{"formula": "MnGeP2", "sg": "I-42d", "xc": "r2SCAN", "cell volume per atom [Å3/atom]": 20.6}
{"formula": "Na5LiSi2O7", "sg": "P1", "xc": "r2SCAN", "cell volume per atom [Å3/atom]": 13.4}
{"formula": "NiNbSe3", "sg": "C2/m", "xc": "r2SCAN+rVV10", "cell volume per atom [Å3/atom]": 21.6}
{"formula": "CaMoTeO6", "sg": "P-421m", "xc": "r2SCAN+U", "cell volume per atom [Å3/atom]": 14.4}
{"formula": "Li7B2N4(N3)", "sg": "Cm", "xc": "r2SCAN", "cell volume per atom [Å3/atom]": 11.2}
{"formula": "CsAlF4", "sg": "C2/c", "measured": "CsAlF4 (P-62m): volume 16.12 Å³/atom (diffraction)", "xc": "r2SCAN", "cell volume per atom [Å3/atom]": 17.6}
{"formula": "PI4Cl3", "sg": "P21/m", "xc": "r2SCAN+D4", "cell volume per atom [Å3/atom]": 40.4}
{"formula": "Na2FeNbO6", "sg": "R3", "xc": "PBE", "cell volume per atom [Å3/atom]": 12.3}
{"formula": "Ra2GaO3Cl", "sg": "P4/nmm", "xc": "r2SCAN", "cell volume per atom [Å3/atom]": 19.0}
{"formula": "Si2B2O7", "sg": "C2", "xc": "r2SCAN", "cell volume per atom [Å3/atom]": 13.8}
{"formula": "SrMnZnGe2", "sg": "I-4m2", "xc": "r2SCAN", "cell volume per atom [Å3/atom]": 20.2}
{"formula": "NaMn3Te4", "sg": "P63/mmc", "xc": "r2SCAN", "cell volume per atom [Å3/atom]": 26.1}
{"formula": "RhO2H", "sg": "Pnnm", "xc": "r2SCAN", "cell volume per atom [Å3/atom]": 8.2}
{"formula": "CsLi3Te2", "sg": "P-3m1", "xc": "r2SCAN", "cell volume per atom [Å3/atom]": 28.9}
{"formula": "Na2MnRuO4", "sg": "P2/m", "xc": "HSE06", "cell volume per atom [Å3/atom]": 10.7}
{"formula": "RbBe2(BO3)F2", "sg": "R32", "measured": "volume 12.53 Å³/atom (293 K, diffraction)", "xc": "r2SCAN", "cell volume per atom [Å3/atom]": 12.5}
{"formula": "YPt2In", "sg": "P63/mmc", "xc": "PBE", "cell volume per atom [Å3/atom]": 20.6}
{"formula": "Co2PdBe2", "sg": "I4/mmm", "xc": "r2SCAN", "cell volume per atom [Å3/atom]": 10.2}
{"formula": "Ba2PdO3", "sg": "Immm", "measured": "volume 17.39 Å³/atom (diffraction)", "xc": "r2SCAN+rVV10", "cell volume per atom [Å3/atom]": 17.2}
{"formula": "chalcopyrite-type AgFeS2", "measured": "volume 20.04 Å³/atom (diffraction)", "xc": "r2SCAN", "cell volume per atom [Å3/atom]": 20.8}
{"formula": "Mg3Mn2FeGe3", "sg": "Pmmn", "xc": "r2SCAN", "cell volume per atom [Å3/atom]": 16.9}
{"formula": "MnFe6NiN2", "sg": "Fm-3m", "xc": "r2SCAN", "cell volume per atom [Å3/atom]": 10.9}
{"formula": "Cs2Al2As2O7", "sg": "Imm2", "xc": "r2SCAN", "cell volume per atom [Å3/atom]": 18.9}
{"formula": "BaZr(BO3)2", "sg": "R-3", "measured": "BaZr(BO3)2 (R3c): volume 13.07 Å³/atom (diffraction)", "xc": "r2SCANh", "cell volume per atom [Å3/atom]": 13.1}
{"formula": "ZrVO4", "sg": "Cmmm", "xc": "r2SCAN+U", "cell volume per atom [Å3/atom]": 11.3}
{"formula": "BeB2S4", "sg": "Pc", "xc": "HSEsol", "cell volume per atom [Å3/atom]": 13.8}
{"formula": "Li3Lu3As4", "sg": "R-3m", "xc": "r2SCAN", "cell volume per atom [Å3/atom]": 19.2}
{"formula": "Ag2HgSI2", "sg": "C2221", "measured": "Ag2HgSI2 (Cmc21): volume 30.60 Å³/atom (diffraction)", "xc": "r2SCAN", "cell volume per atom [Å3/atom]": 31.2}
{"formula": "Na2Tl3GaO4", "sg": "P1", "xc": "r2SCAN", "cell volume per atom [Å3/atom]": 19.2}
{"formula": "BaNi2P2", "sg": "I4/mmm", "xc": "r2SCAN+rVV10", "cell volume per atom [Å3/atom]": 18.1}
{"formula": "CsAu2TaSe4", "sg": "P2", "xc": "r2SCAN", "cell volume per atom [Å3/atom]": 33.8}
{"formula": "RhSeI", "sg": "P63mc", "xc": "rev-vdW-DF2", "cell volume per atom [Å3/atom]": 24.4}